Computed values

Heusler TmAu2In [Fm-3m] by PET-OMat-S (machine-learned potential) => average volume per atom 20.7 Å^3/atom; vs lab value: volume = 20.14 Å³/atom (diffraction)
Ca2Sc2O5 [Ima2] by r2SCAN => average volume per atom 13.6 Å^3/atom
MgYAuPb [F-43m] by PBE => average volume per atom 23.6 Å^3/atom
Li2TaNbO6 [R3], ε_biax = +2.25% in the (0001) plane by PBE => average volume per atom 11.2 Å^3/atom